[HSE06 hybrid DFT] cobalt(II) selenide, sheet, two layers, parallel, Se over Se: calculated energy gap = 0.0 eV
[DFT-LDA] hexagonal close-packed titanium: calculated energy gap = 0.0 eV; vs expt.: band gap = 0 eV (a metal, no gap)
[HSE06 hybrid DFT] monoclinic HgCdS2 [Cm]: calculated energy gap = 1.2 eV
[HSE06 hybrid DFT] hexagonal niobium monoselenide [P-6m2]: calculated energy gap = 0.0 eV